{"formula": "gamma-MoC", "sg": "P-6m2", "case": "at 12 GPa", "xc": "RPBE", "remark": "without LO-TO splitting", "maximum zone-center phonon frequency (no LO-TO splitting) [1/cm]": 621}
{"formula": "CoIr₂Si₆", "sg": "I4/mmm", "xc": "PET-OMat-S (machine-learned potential)", "remark": "without LO-TO splitting", "maximum zone-center phonon frequency (no LO-TO splitting) [1/cm]": 361}
{"formula": "Lu₂NbO₈Ta", "sg": "C2", "xc": "MACE-MPA-0 (machine-learned potential)", "remark": "without LO-TO splitting", "maximum zone-center phonon frequency (no LO-TO splitting) [1/cm]": 789}
{"formula": "hexagonal La₂O₃", "case": "under biaxial strain of +3% in the (0001) plane", "xc": "PET-OMat-S+D3(BJ) (machine-learned potential)", "remark": "without LO-TO splitting", "maximum zone-center phonon frequency (no LO-TO splitting) [1/cm]": 432, "expt.": "unstrained La2O3 (P-3m1): highest zone-centre phonon = 408 cm⁻¹ (single crystal, Raman spectroscopy)"}
{"formula": "trigonal Te", "sg": "P3₂21", "case": "ε_[0001] = +2.4%, uniaxial", "xc": "rev-vdW-DF2", "remark": "without LO-TO splitting", "maximum zone-center phonon frequency (no LO-TO splitting) [1/cm]": 118, "expt.": "unstrained Te (P3221): highest zone-centre phonon = 141 cm⁻¹ (Raman at room temperature)"}
{"formula": "MoNbRu₄Ti₂", "sg": "Pmmm", "xc": "PET-MAD-S 1.6 (machine-learned potential)", "remark": "without LO-TO splitting", "maximum zone-center phonon frequency (no LO-TO splitting) [1/cm]": 334}
{"formula": "Cd₃S₂Se", "sg": "P3m1", "case": "(0001) in-plane biaxial strain of -3%, no out-of-plane cell relaxation", "xc": "DFT (PBE)", "remark": "without LO-TO splitting", "maximum zone-center phonon frequency (no LO-TO splitting) [1/cm]": 301}
{"formula": "O₆Si₂SrZn", "sg": "C2/c", "xc": "SevenNet-0 (machine-learned potential)", "remark": "without LO-TO splitting", "maximum zone-center phonon frequency (no LO-TO splitting) [1/cm]": 1008}
{"formula": "gamma-CuTi-type AgZr", "xc": "PET-OMAD-S (machine-learned potential)", "remark": "without LO-TO splitting", "maximum zone-center phonon frequency (no LO-TO splitting) [1/cm]": 212}
{"formula": "tetragonal O₃W", "sg": "P4/ncc", "case": "at 2 GPa", "xc": "PET-OMat-S (machine-learned potential)", "remark": "without LO-TO splitting", "maximum zone-center phonon frequency (no LO-TO splitting) [1/cm]": 1023}
{"formula": "rutile (O₂Ti)", "case": "under biaxial strain of +3% in the (100) plane", "xc": "DFT (r2SCAN)", "remark": "without LO-TO splitting", "maximum zone-center phonon frequency (no LO-TO splitting) [1/cm]": 785, "expt.": "unstrained O2Ti (rutile, P42/mnm): highest zone-centre phonon = 826 cm⁻¹ (Raman-active B2g mode)"}
{"formula": "α-B₂Mo", "sg": "P6/mmm", "xc": "MACE-MPA-0 (machine-learned potential)", "remark": "without LO-TO splitting", "maximum zone-center phonon frequency (no LO-TO splitting) [1/cm]": 768}
{"formula": "Hf₂O₉Pb₃Zr", "sg": "Cm", "xc": "DFT (PBEsol)", "remark": "without LO-TO splitting", "maximum zone-center phonon frequency (no LO-TO splitting) [1/cm]": 780}
{"formula": "N₄Sn₃", "sg": "P31c", "xc": "MACE-MPA-0 (machine-learned potential)", "remark": "without LO-TO splitting", "maximum zone-center phonon frequency (no LO-TO splitting) [1/cm]": 698}
{"formula": "YGaTe2H2", "sg": "Pmm2", "xc": "PET-MAD-S 1.6 (machine-learned potential)", "remark": "without LO-TO splitting", "maximum zone-center phonon frequency (no LO-TO splitting) [1/cm]": 1572}
{"formula": "Heusler MnPd2Ge", "sg": "Fm-3m", "xc": "PET-OMat-S (machine-learned potential)", "remark": "without LO-TO splitting", "maximum zone-center phonon frequency (no LO-TO splitting) [1/cm]": 191}